ordered Hg0.5Zn0.5S in No. 186 by GLLB-SC -> conduction-band effective mass 0.12 m_0
YSc2InN4 in No. 160 by PBE -> mean atomic volume 12.7 Å3/atom
cubic calcium fluoride, under uniaxial strain of +1% in the [001] direction, other dimensions fixed by MACE-MPA-0 (machine-learned potential) -> minimum optical phonon frequency ω_min at the Γ point (imaginary modes negative) 203.8 cm^-1
Ce3Ga in No. 221, at 1.5 GPa by LDA -> electronic density of states near the Fermi level (within about 0.2 eV) 2.932 states/eV per atom, Fermi velocity averaged over the Fermi surface 1.541 10⁵ m/s
PdMoSe4 in No. 10 by rev-vdW-DF2 -> mean atomic volume 20.9 Å3/atom
CsCoMo2O8 in No. 2 by r2SCAN -> net magnetic moment μ 0.00 μB per atom
MoNbAg2Al4 in No. 25, -2.4% biaxial (100) strain at constant perpendicular cell length by PBE -> electronic density of states near the Fermi level (within about 0.2 eV) 0.576 states/eV per atom
rock-salt lead selenide, under uniaxial strain of +1.6% in the [110] direction, other dimensions fixed by PET-MAD-S 1.6 (machine-learned potential) (remark: without LO-TO splitting) -> highest-frequency Γ mode without LO–TO splitting 43 cm^-1 [experiment: unstrained PbSe (NaCl type, Fm-3m): zone-centre TO phonon = 44 cm⁻¹ (77 K)]
HfTi3N4 in Cmmm, +2.25% shear strain between [100] and [010] by PET-OMat-S (machine-learned potential) -> E_strain 1.957 meV/atom, τ 2.794 GPa
gamma-GaSe in R3m by PBE+D3 -> mean atomic volume 25.2 Å3/atom [experiment: GaSe (P63/mmc): volume = 24.24 Å³/atom (diffraction)]
WMoS2Se2 in P-6m2 by GFN1-xTB (tight binding) -> incompressibility 54 GPa
strontium lanthanum gallate in No. 107, +1.5% biaxial (110) strain at constant perpendicular cell length by HSE06@PBE -> calculated E_gap 5.28 eV
ordered Cs0.5Li1.5S in No. 164, (0001) biaxial strain, ε = +2% by PET-OMAD-S (machine-learned potential) -> mean atomic volume 31.4 Å3/atom
ordered ZnS0.5Se0.5 in No. 156, (0001) biaxial strain, ε = +2% by Stillinger-Weber (force field) -> E_strain 7.018 meV/atom, mean in-plane stress (negative in compression) 2.593 GPa
CdZn2S3 in No. 186 by PET-OMat-S (machine-learned potential) -> incompressibility 61 GPa
TiZrO4 in Cmmm, on the lattice of TiGeO4 by PBE (remark: without LO-TO splitting) -> highest-frequency Γ mode without LO–TO splitting 933 cm^-1 [experiment: unstrained TiZrO4 (zirconium titanate, Zr/Ti disordered, Pbcn): highest zone-centre phonon = 790 cm⁻¹ (powder, Raman spectroscopy)]
potassium niobate in No. 148 by PBEsol -> density 3.992 g/cm³, avg. NN distance rNN 2.055 Å, cell parameter a 5.436 Å, c-axis length 17.55 Å, average distance from the K site to its 6 nearest neighbors 2.702 Å [experiment: KNbO3 (orthorhombic, Amm2): density = 4.617 g/cm³]
Pt2Ni3Cu5 in No. 12 by PBE (remark: doubtful) -> electronic density of states near the Fermi level (within about 0.2 eV) 0.653 states/eV per atom
Sc6InN7 in R-3m, +3% biaxial strain in the (0001) plane, other dimensions held by PBEsol (remark: doubtful) -> E_strain 30.90 meV/atom
Cu3TeS3Cl in No. 160 by r2SCAN (remark: doubtful) -> directional harmonic mean hole mass ⟨1/mh*⟩⁻¹ 0.856 m_0
SnHfO3 in Pm-3m by PBE -> calculated lowest direct bandgap 1.792 eV
NbAg7 in Im-3m by PBEsol -> calculated E_gap 0.00 eV
Ti5S8 in No. 12, +2.4% biaxial (001) strain at constant perpendicular cell length by TPSS -> calculated E_gap 0.00 eV
PbCaNb2O6 in No. 123 by PBEsol -> formation enthalpy -2.44 eV/atom
HfZr2O6 in No. 164 by HSE06@PBE -> calculated lowest direct bandgap 5.641 eV
PbCdS2 in No. 123, at 6 GPa by PBEsol -> mean atomic volume 21.1 Å3/atom
Ba2MnTeO6 in No. 139 by r2SCAN -> net magnetic moment μ 0.00 μB per atom
HfNbO4 in No. 166, (0001) biaxial strain, ε = -2% by PBEsol -> strain component in the direction normal to (0001) 2.662 %
Ti5NbO10 in No. 38 by MACE-MPA-0 (machine-learned potential) (remark: without LO-TO splitting) -> highest-frequency Γ mode without LO–TO splitting 534 cm^-1
ordered Pd2Ge0.75Si0.25 in No. 187, in the unit cell of Ni8Ge3Si by PBEsol -> calculated E_gap 0.00 eV
Hf2TiVO8 in No. 8, +2% biaxial (100) strain at constant perpendicular cell length by SevenNet-0 (machine-learned potential) -> E_strain 11.07 meV/atom, mean in-plane stress (negative in compression) 6.290 GPa
Al4B3P7 in No. 8 by PET-OMat-S+D3(BJ) (machine-learned potential) -> arithmetic mean of the Voigt and Reuss shear moduli 69.25 GPa, Young's modulus (Voigt–Reuss–Hill average) 172.0 GPa, Poisson's ratio (Hill) 0.242, calculated Vickers hardness (empirical relation) 10.46 GPa, polycrystalline longitudinal sound velocity 8.779 km/s, shear sound speed (polycrystalline) 5.123 km/s